| Formula | Symmetry | System | Functional | Remark | Result | measured |
|---|---|---|---|---|---|---|
| Zn3CdMgO5 | No. 44 | - | r²SCAN | - | cell volume per atom 13 Å³/atom | - |
| HfZrN2 | No. 187 | - | PET-OMAD-S (machine-learned potential) | - | G_VRH 149.2 GPa; VRH Young's modulus 369.6 GPa; elastic modulus C11 445.1 GPa; elastic modulus C12 149.4 GPa; elastic modulus C13 119.1 GPa; elastic modulus C33 457.5 GPa | - |
| MoLuN3 | No. 40 | - | HSE | - | calculated direct gap Eg,dir 2.497 eV | - |
| La2GeMoO8 | I-4 | - | GGA-PBEsol | - | static k value 18 | - |
| Ti2WSi2 | P4/mbm | - | SevenNet-0 (machine-learned potential) | - | lowest zone-center optical phonon frequency (negative if imaginary) 78.06 cm⁻¹ | - |
| BaPb2I6 | R-3m | - | optB88-vdW | without LO-TO splitting | highest phonon wavenumber at q = 0 (without LO–TO splitting) 136 cm⁻¹ | - |
| SnIn2MgAs4 | No. 121 | +1.5% biaxial strain in the (001) plane | r²SCAN | - | cell volume per atom 28 Å³/atom | - |
| InNb3 | No. 223 | +0.5% biaxial strain in the (110) plane | HSE | - | calculated energy band gap 0.0 eV | unstrained InNb3 (Pm-3n): band gap = 0 eV (a metal, no gap) |